Formula, Symmetry, Case, Theory, Remark, Result, experiment
ZnIr2Fe, #123, "biaxially strained by +3% in the (001) plane, cell otherwise fixed", TPSS, -, electronic DOS in a window of about ±0.4 eV centered on the Fermi energy 0.809 states/eV per atom; highest spin magnetic moment among all atomic sites 2.633 Bohr magnetons, -
Sn2Ti3Hf, #164, -, DFT (PBEsol), "doubtful: the average over energy may be far from the value at the Fermi level itself, and can even change the other way", electronic DOS in a window of about ±0.4 eV centered on the Fermi energy 0.889 states/eV per atom, -
CrVO4-type PVO4, #63, spin spiral with a rotation angle of 90°, DFT-LDA, -, electronic DOS in a window of about ±0.4 eV centered on the Fermi energy 0.498 states/eV per atom; highest spin magnetic moment among all atomic sites 1.780 Bohr magnetons; relative energy (FM start = 0) -10.09 meV per V atom, "PVO4 (Cmcm): ordered moment 0.8 μB (for V, 2 K, neutron powder diffraction)"
In3Rh2Ru, #139, -, DFT (PBEsol), -, electronic DOS in a window of about ±0.4 eV centered on the Fermi energy 0.334 states/eV per atom, -
TiSn3S7Te, P3m1, -, optB88-vdW, -, electronic DOS in a window of about ±0.4 eV centered on the Fermi energy 0.293 states/eV per atom, -
Zr2IClBr4, #8, -, rev-vdW-DF2, doubtful: it relaxed to a cell whose proportions differ from the given one's by over 8%, electronic DOS in a window of about ±0.4 eV centered on the Fermi energy 0.611 states/eV per atom, -
Mo4TaSe10, #1, -, rev-vdW-DF2, -, electronic DOS in a window of about ±0.4 eV centered on the Fermi energy 0.372 states/eV per atom, -
Sn5SiGe6, #156, -, DFT (r2SCAN), -, electronic DOS in a window of about ±0.4 eV centered on the Fermi energy 0.057 states/eV per atom, -
Al2ZnCu3, #74, -, AM05, -, electronic DOS in a window of about ±0.4 eV centered on the Fermi energy 0.187 states/eV per atom, -
V3Pd7, C2/m, spins alternating (010) planes, DFT-LDA, -, electronic DOS in a window of about ±0.4 eV centered on the Fermi energy 1.209 states/eV per atom; highest spin magnetic moment among all atomic sites 1.246 Bohr magnetons, -
Ru6Al4SiGe, C2/m, -1% uniaxial strain along [100], DFT-LDA, -, electronic DOS in a window of about ±0.4 eV centered on the Fermi energy 0.565 states/eV per atom, -
GaAl2Mn, #194, spin spiral with a rotation angle of 90°, DFT-LDA, -, electronic DOS in a window of about ±0.4 eV centered on the Fermi energy 0.888 states/eV per atom; highest spin magnetic moment among all atomic sites 0.289 Bohr magnetons, -
Fe6C3N2, R-3m, -, DFT (PBEsol), -, electronic DOS in a window of about ±0.4 eV centered on the Fermi energy 0.799 states/eV per atom; VRH shear modulus G 75.96 GPa; Young's modulus E in the Hill approximation 209.6 GPa; elastic stiffness constant C11 387.6 GPa; elastic stiffness constant C12 287.8 GPa; elastic stiffness constant C13 221.2 GPa, -
Cr2Sr3O8, #166, uniaxially strained by -0.75% along [0001], DFT (PBEsol), -, electronic DOS in a window of about ±0.4 eV centered on the Fermi energy 0.383 states/eV per atom; spin polarisation of the electronic states near the Fermi level 97.82 %; energy relative to the unstrained structure 0.400 meV/atom; axial stress under uniaxial loading (tensile positive) -1.197 GPa, -
PdMoWV, #99, "P4mm ordering, 43% unlike pairs", r2SCAN+SOC, -, electronic DOS in a window of about ±0.4 eV centered on the Fermi energy 0.649 states/eV per atom, -
RuMoTa4C2N4, #8, "(001) biaxial strain, ε = +1.5%", optPBE-vdW, "doubtful: the cells may differ in a second way, such as a distortion that only some of them made, so their differences needn't come from the stated change", electronic DOS in a window of about ±0.4 eV centered on the Fermi energy 0.459 states/eV per atom; energy relative to the unstrained structure 6.133 meV/atom; average of the two in-plane principal stresses (tension taken as positive) 4.143 GPa, -
Pt2Sn2TaS10, #12, -, rev-vdW-DF2, -, electronic DOS in a window of about ±0.4 eV centered on the Fermi energy 0.297 states/eV per atom, -
LaCuNb2O7Br, P4/mmm, -, v2-sregTM, -, electronic DOS in a window of about ±0.4 eV centered on the Fermi energy 0.186 states/eV per atom, -
Mn2ThSi2, #139, spin spiral with a rotation angle of 120°, DFT (PBEsol), -, electronic DOS in a window of about ±0.4 eV centered on the Fermi energy 0.654 states/eV per atom; highest spin magnetic moment among all atomic sites 1.628 Bohr magnetons; energy difference ΔE with respect to the FM-initialised solution -17.84 meV per Mn atom, "Mn2ThSi2 (tetragonal, I4/mmm): ordered moment 1.75 μB (for Mn)"
Mn2AlGaGe2, Imma, no spin, hybrid DFT (HSE06), -, electronic DOS in a window of about ±0.4 eV centered on the Fermi energy 0.213 states/eV per atom, -
ZnCoSr3O6, #167, non-spin-polarized, DFT (PBEsol), -, electronic DOS in a window of about ±0.4 eV centered on the Fermi energy 0.601 states/eV per atom; energy relative to the ferromagnetically initialized state 105.8 meV per Co atom, -
Co2Au2TeO6, #12, "(010) biaxial strain, ε = +4.5%", LDA+U, -, electronic DOS in a window of about ±0.4 eV centered on the Fermi energy 0.061 states/eV per atom; spin polarisation of the electronic states near the Fermi level 17.13 %; highest spin magnetic moment among all atomic sites 2.619 Bohr magnetons, -
Ti4MoWSe2Te10, Cm, -, rVV10, -, electronic DOS in a window of about ±0.4 eV centered on the Fermi energy 0.808 states/eV per atom, -
Au3Cu5Co2Fe2, #8, "(001) biaxial strain, ε = -1.5%", DFT (r2SCAN), -, electronic DOS in a window of about ±0.4 eV centered on the Fermi energy 0.527 states/eV per atom; spin polarisation of the electronic states near the Fermi level -48.55 %; highest spin magnetic moment among all atomic sites 3.152 Bohr magnetons; energy relative to the unstrained structure 1.994 meV/atom; average of the two in-plane principal stresses (tension taken as positive) -1.663 GPa, -
WV2CrN4, #156, "P3m1 ordering, 14% unlike pairs", DFT (PBEsol), -, electronic DOS in a window of about ±0.4 eV centered on the Fermi energy 0.502 states/eV per atom; total energy with respect to the P-6m2 configuration with 18% unlike-atom pairs 6.188 meV/atom, -
CdGeTeO6, #162, "(0001) biaxial strain, ε = -1.5%", mBEEF, -, electronic DOS in a window of about ±0.4 eV centered on the Fermi energy 0.546 states/eV per atom, -
HfTa5C3Ge3, P3m1, -, optB88-vdW, -, electronic DOS in a window of about ±0.4 eV centered on the Fermi energy 0.575 states/eV per atom, -
MoW3N4, #42, -, mBEEF, -, electronic DOS in a window of about ±0.4 eV centered on the Fermi energy 0.509 states/eV per atom, -
Cd2Si2PAs3, #8, "P1 ordering, 50% unlike pairs", GAM, -, electronic DOS in a window of about ±0.4 eV centered on the Fermi energy 0.117 states/eV per atom, -
TiTaO4, P2/c, -, DFT (PBEsol), -, electronic DOS in a window of about ±0.4 eV centered on the Fermi energy 0.449 states/eV per atom; spin polarisation of the electronic states near the Fermi level 56.37 %; highest spin magnetic moment among all atomic sites 0.618 Bohr magnetons, -
Ti3C2Si, #194, pressurized to 1.5 GPa, r2SCAN+rVV10, -, electronic DOS in a window of about ±0.4 eV centered on the Fermi energy 0.297 states/eV per atom, -
ReTe2, #187, -, DFT (PBEsol), -, electronic DOS in a window of about ±0.4 eV centered on the Fermi energy 0.779 states/eV per atom, -